Crystal	Symmetry	System	experiment	Theory	Remark	Highest-frequency Γ mode without LO–TO splitting [1/cm]
Cd1 Cl6 Na2 Pb1	R3	+1% uniaxial strain along [1-100]	-	DFT-PBEsol	without LO-TO splitting	245
Hg5S2Te3	I-4m2	-	-	PET-OMAD-S (machine-learned potential)	without LO-TO splitting	236
C1 O2	Ibam	-	C1 O2 (alpha-C1 O2 (cubic), Pa-3): highest zone-centre phonon = 2344 cm⁻¹ (film, 65 K, infrared transmission spectroscopy)	DFT-r2SCAN	without LO-TO splitting	1291
Ge1 Pt2 Si1 Ti2	R3m	-3% biaxial strain in the (0001) plane, other dimensions held	-	DFT-r2SCAN	without LO-TO splitting	356